{"formula": "Sn2SbTaO6", "sg": "Pmm2", "xc": "r2SCAN+rVV10", "remark": "doubtful", "reciprocal of the direction-averaged inverse hole effective mass [m_e]": 2.521}
{"formula": "HfW4C5", "sg": "R-3m", "case": "on the lattice of HfTa4C5", "xc": "r2SCAN", "remark": "doubtful", "N(E) within ~0.2 eV of EF [states/eV per atom]": 0.408}
{"formula": "ordered Mg0.25Zn0.75O", "sg": "Pmm2", "case": "under 10 GPa pressure", "experiment": "Mg0.25Zn0.75O (alloy, wurtzite, P63mc): band gap 3.8 eV (film, 300 K, optical absorption)", "xc": "PBE", "computed band gap [eV]": 1.2}
{"formula": "SiP", "case": "sheet", "xc": "HSE06@PBE", "computed band gap [eV]": 2.6}